Simulation summary

Task: estimate the SevenNet-l3i5 (machine-learned potential) result for CGeSn2 [Cm].
Answer: Hill-averaged shear modulus GH 21.51 GPa and aggregate Young's modulus Y (VRH) 58.64 GPa

Task: estimate the DFT (PBEsol) result for GaInO5Zn2 [P63/mmc].
Answer: computed electronic band gap 1.21 eV
In experiments on it, the band gap is 3.23 eV (powder, optical gap).

Task: estimate the DFT (PBE) result for Ag2InSn [Cmmm].
Answer: cell volume per atom 21.6 Å3/atom

Q: What does r2SCAN meta-GGA give for NbTi3Si2Ge2 [Pmmm] (+2% uniaxial strain along [001])?
A: The distance from Ti to its farthest first-shell neighbor is 2.989 Å and the average transverse strain is -0.832 %.

Q: What does PW91 give for ZrSiO4 [Cmmm]?
A: The hole effective mass mh* harmonically averaged over directions is 1.759 m_e.

Task: estimate the DFT (PBEsol) result for GeSb2SnTe5 [Cm] (biaxially strained by -1% in the (010) plane).
Answer: cell volume per atom 30.5 Å3/atom

Task: estimate the DFT (PBEsol) result for MgNiZn [Imma] ([100] axis strained uniaxially by -2.25%).
Answer: DOS near EF (about ±0.2 eV) 0.427 states/eV per atom, energy relative to the unstrained structure 3.547 meV/atom and stress along the uniaxial loading direction (positive for tension) -3.589 GPa

Q: What does PBE+D3(BJ) give for AsB2N [Cmm2]?
A: The computed electronic band gap is 0.18 eV.

Task: estimate the DFT (PBE) result for C8PbSi7 [P3m1] ([0001] axis strained uniaxially by -2%).
Answer: a-axis lattice constant 3.178 Å, lattice constant c 20.52 Å, crystal density 4.625 g/cc, mean NN distance 1.885 Å, shortest Si–X distance (X in the first shell) 1.815 Å and distance from Si to its farthest first-shell neighbor 1.931 Å

Q: What does DFT (PBE) give for PtS7SeSn3 [R3m] (+1% strain along [0001], no Poisson relaxation) (remark: doubtful)?
A: The electron band mass is 0.52 m_e.

Q: What does CHGNet 0.3.0 (machine-learned potential) give for Ca2O5Zn3 [Immm]?
A: The cell volume per atom is 12.2 Å3/atom.

Q: What does DFT (PBE) give for InO3Sc [P63/mmc] (remark: without LO-TO splitting)?
A: The maximum zone-center phonon frequency (no LO-TO splitting) is 612 cm^-1.

Task: estimate the rigid-ion Morse (force field) result for cochromite (cobalt chromite).
Answer: cell volume per atom 10.5 Å3/atom
In experiments on it, the volume is 10.34 Å³/atom (diffraction).

Task: estimate the DFT (PBEsol) result for columbite titanium dioxide.
Answer: cell volume per atom 10.1 Å3/atom
Experimentally, TiO2 (P42/mnm) has a volume of 10.40 Å³/atom (diffraction).

Task: estimate the DFT (PBEsol) result for HfSSi [P4/nmm] (biaxially strained by +1% in the (001) plane).
Answer: lowest zone-centre optic mode frequency (negative when imaginary) 97.82 cm^-1

Q: What does MACE-MPA-0 (machine-learned potential) give for GePd3PtSi3 [Pm]?
A: The bulk modulus is 144 GPa.